In the lab, CdO (Fm-3m) shows a volume of 12.95 Å³/atom (diffraction). According to PBE+D4, CdO (space group F-43m, No. 216) has a mean atomic volume of 16.7 Å3/atom.